Simulation summary

## C2/c clinoferrosilite (iron(II) metasilicate), (001) surface plane, thickness t = 7.5 Å
DFT-LDA results
total magnetic moment per atom: 0.80 μB per atom

## tantalum digermanide, film with its surfaces parallel to the (0001) planes, thickness: approx. 9 Å
DFT-LDA results
density of states N(E) averaged over approximately E<sub>F</sub> ± 0.2 eV: 0.633 states/eV per atom

## NiGa2S4 (C2/m), neutral S vacancy (4-fold site), 28-atom cell
rev-vdW-DF2 results
average nearest-neighbor outward relaxation at the defect site: -0.329 angstrom
max. displacement of host atoms: 1.347 angstrom

## In3Te2S, sheet
PET-OMat-S (machine-learned potential) results
formation energy from the elements: -0.41 eV per atom

## Ga2SbP (P-4m2)
SCAN results
mean atomic volume: 24.2 Å³/atom

## ZrHf<sub>2</sub>Se<sub>6</sub> (#12), nanosheet, 1 ML
PBE+D3(BJ) results
conduction band minimum below the vacuum level: 5.03 eV

## In3AlGa2P6 (P31m)
SCAN results
calculated width of the largest electronic gap close to E<sub>F</sub>: 1.327 eV
calculated gap between the highest occupied and lowest unoccupied levels: 1.327 eV

## GaIn<sub>2</sub>B<sub>3</sub>N<sub>3</sub>P<sub>3</sub> (#157), neutral Ga-on-In antisite defect, 36-atom host supercell
r2SCAN meta-GGA results
calculated width of the largest electronic gap close to E<sub>F</sub>: 0.275 eV
calculated gap between the highest occupied and lowest unoccupied levels: 0.275 eV

## ordered CdS<sub>0.2</sub>Se<sub>0.8</sub> (11-20) surface (#160), thickness t = 4.3 Å
RPBE results
conduction band minimum below the vacuum level: 3.52 eV

## BaZrFe4P4 (C2/m), (010) surface, 5.7 Å film
DFT (PBE) results
remark: doubtful
work function φ: 3.50 eV

## α-elemental chromium, substitutional Mo atom, 1/32 substitution
PET-OMat-S (machine-learned potential) results
ΔE<sub>sub</sub>: 0.41 eV

## ZrCuSi2 (P4/nmm), Hf substituting for Zr, 25% Hf
LAK results
density of states N(E) averaged over approximately E<sub>F</sub> ± 0.4 eV: 0.343 states/eV per atom

## SnGeSe2S2 (P2/m)
r2SCAN+D3(BJ) results
calculated E<sub>gap</sub>: 0.49 eV

## InPbTe2 (P4/mmm), (110) surface, 9.5 Å film
DFT-LDA results
remark: doubtful: it includes the strain energy of another functional's geometry
surface energy per unit area: 0.34 J/m^2

## ordered Sc<sub>0.5</sub>Al<sub>0.5</sub>N (#166)
optB88-vdW results
remark: doubtful: it includes the strain energy of another functional's geometry
formation energy from the elements: -1.78 eV per atom

## ordered MgSn<sub>0.5</sub>Si<sub>0.5</sub>N<sub>2</sub> (#82)
MACE-MPA-0 (machine-learned potential) results
bulk modulus B<sub>0</sub>: 140 GPa

## Ge2Bi3SbTe8 (Pm)
rev-vdW-DF2 results
length of lattice vector a: 7.527 angstrom
b-axis lattice constant: 4.343 angstrom
cell parameter along the c axis: 14.02 angstrom
ρ<sub>calc</sub>: 7.051 g/cm3
nearest-neighbor distance averaged over all atoms: 3.022 angstrom
β (conventional cell): 100.2 degrees

## ordered Ga<sub>0.2</sub>Al<sub>0.8</sub>As (#44), neutral Ga self-interstitial, 30-atom host supercell
PBE+D3 results
calculated width of the largest electronic gap close to E<sub>F</sub>: 1.169 eV
calculated gap between the highest occupied and lowest unoccupied levels: 0.000 eV

## cobalt metal (110) surface (#225), thickness t = 5.0 Å
DFT (PBEsol) results
total magnetic moment per atom: 1.75 μB per atom

## CoMoSi, film with its surfaces parallel to the (110) planes, ~8 Å thick, indexed on the ordered crystal's axes, outermost Co replaced by Ti
DFT (PBE) results
work function φ: 3.83 eV

## TiIrO4, (100) film, about 10 Å thick ({110} on the underlying tetragonal axes)
r2SCAN meta-GGA results
density of states N(E) averaged over approximately E<sub>F</sub> ± 0.2 eV: 0.529 states/eV per atom

## MoP (P-6m2), (11-20) surface, 8.0 Å film
PET-MAD-S 1.6 (machine-learned potential) results
surface energy per unit area: 2.56 J/m^2

## KBiO3 (R-3)
DFT (PBE) results
mean atomic volume: 18.0 Å³/atom

## cubic barium metastannate (#221)
MACE-MPA-0 (machine-learned potential) results
mean atomic volume: 14.6 Å³/atom
measured: volume 13.87 Å³/atom (diffraction)